{"formula": "LaB6", "sg": "Pm-3m", "observed": "volume 10.26 Å³/atom (diffraction)", "xc": "PBEsol+SOC", "atomic volume [Å³/atom]": 10.1}